First-principles data

[mBJ] sodium disilicate (space group I4_1/a): theoretical minimum vertical band gap = 7.800 eV
[GW (G0W0@PBEsol)] ordered Ge0.25Si0.75O2 (space group Pmmm): theoretical minimum vertical band gap = 6.664 eV
[AM05] ordered Sc0.75Al0.25N (space group C2/m): theoretical minimum vertical band gap = 1.275 eV
[GLLB-SC] GeSi2N4 (space group Cc), -1% uniaxial strain along [001]: theoretical minimum vertical band gap = 5.403 eV
[HSE06@PBE] ordered Cs0.5Li0.5PbCl3 (space group P4/mmm), 4.5 GPa: theoretical minimum vertical band gap = 2.880 eV
[DFT-PBE] Y3InN4 (space group Pm-3m), on the lattice of Sc3InN4: theoretical minimum vertical band gap = 0.521 eV
[DFT-HSE06] ordered Ba0.5Ca0.5ZrO3 (space group P4/mmm): theoretical minimum vertical band gap = 4.795 eV
[HSE06@PBE] Ge2SiN4 (space group Cc): theoretical minimum vertical band gap = 4.229 eV
[DFT-HSE06] TiWO5 (space group Pmc2_1): theoretical minimum vertical band gap = 2.232 eV
[DFT-PBEsol] ordered In1.5Ga0.5O3 (space group R3), biaxially strained by -1% in the (0001) plane: theoretical minimum vertical band gap = 1.465 eV
[DFT-PBEsol] AlF3 (space group Pm-3m): theoretical minimum vertical band gap = 8.511 eV; vs experimental value: AlF3 (R-3c): band gap = 11.0 eV (approximate value)
[GFN1-xTB (tight binding)] 2H-WS2 (space group P63/mmc) (remark: doubtful: it relaxed to a cell whose proportions differ from the given one's by over 8%): theoretical minimum vertical band gap = 2.151 eV; vs experimental value: smallest direct gap = 2.0 eV (300 K, A exciton transition energy, exciton binding not added)
[DFT-PBE] YSc2In2N5 (space group R-3m), biaxially strained by -1% in the (0001) plane: theoretical minimum vertical band gap = 1.753 eV
[HSE06@PBE] ordered MoS0.75Se1.25 (space group P3m1): theoretical minimum vertical band gap = 1.438 eV
[HSE06@PBE] GaAl2N3 (space group P3m1), P3m1 ordered phase, 33% dissimilar pairs: theoretical minimum vertical band gap = 4.667 eV; vs experimental value: GaAl2N3 (alloy, P63mc): band gap = 4.87 eV (film, optical transmittance and reflectance)
[HSE06@PBE] Zn2InGaO5 (space group P6_3/mmc): theoretical minimum vertical band gap = 2.873 eV; vs experimental value: band gap = 3.16 eV (powder, diffuse reflectance)